tetragonal InAlP$_2$ in P$\bar{4}$m2, -1.5% (001) biaxial strain, out-of-plane dimension fixed
functional: PBEsol
calculated energy band gap: 1.39 eV
experiment: Al0.5In0.5P (alloy, F-43m): smallest direct gap 2.69 eV (film, 5 K)

orthorhombic CaF$_2$ in Pnma
functional: rev-vdW-DF2
calculated energy band gap: 7.76 eV
experiment: CaF2 (Fm-3m): band gap 12.0 eV (approximate value)